Ta2Cs3Te6 in Amm2 was studied in r²SCAN, where its atomic volume equals 44.1 Å³/atom.

Within r²SCAN+U, Ba6Mo3O11 in Immm is found to have an atomic volume of 16.6 Å³/atom.

Ba(N3)Cl in P21/m was studied in r²SCAN+rVV10, where its atomic volume equals 19.0 Å³/atom.

Within r²SCANh, Th2BiON in Cmme is found to have an atomic volume of 21.7 Å³/atom.

Within r²SCAN, RhFeSr2O6 in P4/mmm is found to have an atomic volume of 11.8 Å³/atom.

Within r²SCAN, NiCd2O4 in Fd-3m is found to have an atomic volume of 12.7 Å³/atom.

Within r²SCAN+U+rVV10, LiVO6H6 in R3 is found to have an atomic volume of 7.4 Å³/atom.

Within r²SCAN, Ga2NiZr6 in P-62m is found to have an atomic volume of 19.9 Å³/atom.

Within r²SCAN, SnNiMgLi in F-43m is found to have an atomic volume of 15.3 Å³/atom.

lithium aluminium sulfate (LiAl(SO4)2) in Cm was studied in r²SCAN, where its atomic volume equals 11.9 Å³/atom.

copper monoxide (CuO) in I41/acd was studied in r²SCAN, where its atomic volume equals 9.7 Å³/atom. Experimentally, CuO (C2/c) has a volume of 9.85 Å³/atom (diffraction).

Within r²SCAN, Cu3Pt2Ir3 in P-6m2 is found to have an atomic volume of 13.7 Å³/atom.

Within HSE, AlCd2AgTe4 in I-42m is found to have an atomic volume of 33.2 Å³/atom.

dilithium manganese silicate (Li2MnSiO4) in Cc was studied in r²SCAN+U, where its atomic volume equals 10.7 Å³/atom. When Li2MnSiO4 (Pmn21) is measured, the volume is 10.52 Å³/atom (295 K, diffraction).

Within r²SCAN, RhLi7 in P-6m2 is found to have an atomic volume of 15.9 Å³/atom.

Within GGA-PBEsol, Ni4As3P5 in R3 is found to have an atomic volume of 14.0 Å³/atom.